When Ni2Al (I4/mmm) is calculated with a learned potential, on a structure that the potential relaxed and DFT didn't, the volume after relaxation with a machine-learning interatomic potential instead of DFT is 11.37 Å³/atom, the ΔEf with both energy and relaxation from an ML potential instead of DFT is -0.452 eV atom⁻¹ and the MLP-predicted formation energy with respect to competing phases for a structure relaxed by the MLP only, without DFT is 78 meV/atom.

We ran a learned potential, on a structure that the potential relaxed and DFT didn't on CrVO4 (C2/c) and found that its volume after relaxation with a machine-learning interatomic potential instead of DFT is 11.08 Å³/atom, its ΔEf with both energy and relaxation from an ML potential instead of DFT is -2.288 eV atom⁻¹ and its MLP-predicted formation energy with respect to competing phases for a structure relaxed by the MLP only, without DFT is 65 meV/atom. When CrVO4 (Cmcm) is measured, the volume is 11.38 Å³/atom (diffraction).

We ran a learned potential, on a structure that the potential relaxed and DFT didn't on Rb2BiCu3F11 (Cm) and found that its volume after relaxation with a machine-learning interatomic potential instead of DFT is 16.17 Å³/atom, its ΔEf with both energy and relaxation from an ML potential instead of DFT is -2.226 eV atom⁻¹ and its MLP-predicted formation energy with respect to competing phases for a structure relaxed by the MLP only, without DFT is 56 meV/atom.

We ran a learned potential, on a structure that the potential relaxed and DFT didn't on HB3O5 (P21) and found that its volume after relaxation with a machine-learning interatomic potential instead of DFT is 6.88 Å³/atom, its ΔEf with both energy and relaxation from an ML potential instead of DFT is -2.397 eV atom⁻¹ and its MLP-predicted formation energy with respect to competing phases for a structure relaxed by the MLP only, without DFT is 39 meV/atom.